First-principles data

r2SCAN predicts that MnP-type NiSi (Pnma, no. 62) has a Debye temperature from elastic constants of 564.1 K. Experiment gives NiSi (Pnma) a Debye temperature of 497 K (single crystal, calorimetric, T^3 term of the low-temperature specific heat).
PBEsol gives SrPb2Te3 (Immm, no. 71) a Debye temperature from elastic constants of 180.8 K.